Simulation summary

## Ta2P (Pnma)
PET-OMat-S (machine-learned potential) results
volume: 15.9 Å³/atom

## CoMnV6 (Cmmm), pressurized to 5 GPa
HISS results
volume: 11.7 Å³/atom

## dinickel phosphide (Ni2P) (I4/mcm)
PBEsol results
volume: 11.2 Å³/atom
experimental value: Ni2P (P-62m): volume 11.17 Å³/atom (diffraction)

## InAlGa6SrBa (Imm2), biaxially strained by +1% in the (010) plane
PBEsol results
volume: 22.8 Å³/atom

## In2TiZr3C2 (P3m1)
r2SCAN+rVV10 results
volume: 17.4 Å³/atom

## NaAgTlAlS4 (I-4)
PET-OMat-S (machine-learned potential) results
volume: 25.0 Å³/atom

## ordered Sn0.5Si0.5O2 (F-43m)
PBEsol results
volume: 22.4 Å³/atom

## cadmium oxide (CdO) (Fm-3m), -4.5% uniaxial strain parallel to [001]
HSE06 results
volume: 13.0 Å³/atom
experimental value: unstrained CdO (Fm-3m): volume 12.94 Å³/atom (diffraction)

## Mn4TaTi3 (C2/m)
r2SCAN+rVV10 results
volume: 13.2 Å³/atom

## PbTlGeO3F (P-6m2)
HSE06 results
volume: 20.3 Å³/atom

## ordered Sn0.5Si2.5N4 (Pm)
HSE06 results
volume: 11.2 Å³/atom

## MgLa2SiO6 (R-3)
PBEsol results
volume: 10.9 Å³/atom

## Ti2Co2Ag (P4/mbm)
r2SCAN+rVV10 results
volume: 13.6 Å³/atom

## Ag4SiCSe6 (Pm)
LDA results
remark: doubtful: it relaxed to a cell whose proportions differ from the given one's by over 8%
volume: 21.8 Å³/atom

## Ni3Pt3Fe2 (Cm)
HSE06 results
volume: 13.4 Å³/atom

## Pb5Au2 (R-3m), pressurized to 1 GPa
PET-OMAD-S (machine-learned potential) results
volume: 28.0 Å³/atom

## barium vanadium sulfide (BaVS3) (Pm-3m), pressurized to 4 GPa
r2SCAN results
remark: doubtful
volume: 20.4 Å³/atom
experimental value: BaVS3 (P63/mmc) at ambient pressure: volume 22.06 Å³/atom (diffraction)

## Pd12NbZrSb2 (I4/mmm), +0.8% uniaxial strain parallel to [100]
PBEsol results
volume: 15.6 Å³/atom

## NbCrBa2O6 (Fm-3m), -0.8% uniaxial strain parallel to [111]
PET-OMat-S (machine-learned potential) results
remark: not the ground state
volume: 13.6 Å³/atom

## CuNi3Ca2SiGe (P3m1)
r2SCAN+rVV10 results
volume: 17.1 Å³/atom

## Pb7SnS6Se2 (C2/m), -1.5% biaxial strain in the (100) plane
PBEsol results
volume: 25.7 Å³/atom

## KAlHfTiO6 (F-43m)
MACE-MPA-0 (machine-learned potential) results
volume: 12.8 Å³/atom

## NiCo5 (Cmmm), -0.8% uniaxial strain parallel to [100]
PBEsol results
volume: 10.4 Å³/atom

## Mo3B2 (P4/mbm)
PBEsol results
volume: 11.2 Å³/atom